DFT (PBEsol) predicts that RuCu3 (P4/mmm) (under +1.5% shear between [110] and [001]) has a calculated energy gap of 0.00 eV.
DFT (PBEsol) predicts that GaScO3 (R-3) has a calculated energy gap of 4.33 eV.
HSE06@PBE predicts that W3MoSe4Te4 (Pm) (uniaxially strained by +1.2% along [100]) has a calculated energy gap of 1.27 eV.
HSE06@PBE gives α-GaAsO4 (P3_121) (-1% biaxial strain parallel to (0001)) a calculated energy gap of 4.93 eV.
DFT (PBE) gives Mn2CoAuSb2 (R3m) a calculated energy gap of 0.00 eV.
DFT (PBE) predicts that CuO (P4_2/mmc) (under biaxial strain of +4.5% in the (100) plane, other dimensions fixed) has a calculated energy gap of 0.00 eV.
HSE06@PBE predicts that KLiSnN2 (P-4m2) has a calculated energy gap of 1.54 eV.
DFT (PBEsol) gives CoNiSi2 (P2_1) (uniaxially strained by -2% along [100]) a calculated energy gap of 0.00 eV.
DFT (PBE) predicts that Li6InAuS4 (R-3) has a calculated energy gap of 1.36 eV.
PW91 gives HfZrRe2Si2 (P-62m) a calculated energy gap of 0.00 eV.
r2SCAN0 predicts that ordered K0.5Na0.5I (R-3m) (-3% biaxial strain parallel to (0001)) has a calculated energy gap of 5.90 eV.
GW (G₀W₀@PBE) predicts that SrMg2N2 (P-3m1) (-3.6% biaxial strain parallel to (0001)) has a calculated energy gap of 2.64 eV.
HSE06@PBE gives Li2SbNbO6 (P4/m) a calculated energy gap of 3.52 eV.
optB88-vdW gives ZrSSe (C2/m) (uniaxially strained by +1.5% along [010]) a calculated energy gap of 0.58 eV. Measurements on ZrSSe (P-3m1) find a band gap of 1.46 eV (single crystal, n-type, approximate).
HSE06@PBE gives In2Si2O7 (C2/m) a calculated energy gap of 4.65 eV.
r2SCAN meta-GGA gives Ga2InAl2N5 (R3m) (+1% biaxial strain in the (0001) plane) a calculated energy gap of 2.35 eV.
HSE06 hybrid DFT gives Ba2CaZr3O9 (Cmmm) (keeping the Ba2CaTi3O9 lattice) a calculated energy gap of 5.01 eV.
GW (G₀W₀@PBE) predicts that CsCl (Pm-3m) (keeping the CsBr lattice) has a calculated energy gap of 7.19 eV. When unstrained CsCl (CsCl type, Pm-3m) is measured, the band gap is 8.3 eV (mostly low-temperature values).
HSE06@PBE predicts that SnSiO4 (P63mc) has a calculated energy gap of 4.92 eV.
GW (G₀W₀@PBE) predicts that In2PAs (P3m1) has a calculated energy gap of 0.58 eV.
r2SCAN meta-GGA gives Cd2SnGeO6 (R3) (on the lattice of Zn2SnGeO6) a calculated energy gap of 2.41 eV.
HSE06 hybrid DFT gives SrFCl (P4/nmm) (keeping the BaFCl lattice) a calculated energy gap of 6.72 eV.
DFT (PBE) predicts that K2Na2PBr (P4mm) has a calculated energy gap of 0.24 eV.
PBEsol+SOC gives rocksalt BaO a calculated energy gap of 1.95 eV. Experiment gives it a band gap of 4.0 eV (rocksalt).
DFT (PBE) gives CsCu3S2 (P-3m1) a calculated energy gap of 1.76 eV.
DFT (PBEsol) gives PtNi3Al4 (P4/mmm) (-1% biaxial strain parallel to (100)) a calculated energy gap of 0.00 eV.
DFT (PBE) gives WSSe (P3m1) (-0.75% uniaxial strain along [11-20]) a calculated energy gap of 0.84 eV. Experiment gives WSSe (P3m1) an optical gap of 1.89 eV (film, 1 layer, 4 K, reflectance contrast and photoluminescence).
DFT (PBEsol) gives CoZrN2Cl (F222) (+3.6% biaxial strain in the (001) plane) a calculated energy gap of 0.00 eV.
HSE06@PBE gives NaCl-type TlI (+1% biaxial strain parallel to (001)) a calculated energy gap of 2.78 eV. Measurements on unstrained TlI (Cmcm) find a band gap of 2.87 eV (single crystal, 2 K, polarised reflectance).
DFT (PBE) predicts that GeSi3C3Sn (P3m1) (under biaxial strain of +2.4% in the (11-20) plane, other dimensions fixed) has a calculated energy gap of 0.00 eV.
HSE06@PBE gives InGa2AlO6 (R3) (+1% biaxial strain parallel to (0001)) a calculated energy gap of 3.84 eV.
r2SCAN meta-GGA predicts that GeCSi6 (Pm) (under biaxial strain of -4.5% in the (001) plane, other dimensions fixed) has a calculated energy gap of 0.00 eV.